DFT results

hexagonal molybdenum phosphide by PET-OMat-S (machine-learned potential) (remark: without LO-TO splitting) → highest Γ-point phonon frequency 402 cm-1 [measured: highest zone-centre phonon = 409 cm⁻¹ (single crystal, Raman at room temperature)]
MnCo3PtNi3 (P-4m2, #115) by MACE-MPA-0 (machine-learned potential) (remark: without LO-TO splitting) → highest Γ-point phonon frequency 233 cm-1
Al4NPAs2 (R3m, #160) by PET-OMAD-S (machine-learned potential) (remark: without LO-TO splitting) → highest Γ-point phonon frequency 681 cm-1
ordered BaHg0.5Zn0.5O2 (P4/mmm, #123), -2% isotropic strain within the (001) plane by PBE (remark: without LO-TO splitting) → highest Γ-point phonon frequency 586 cm-1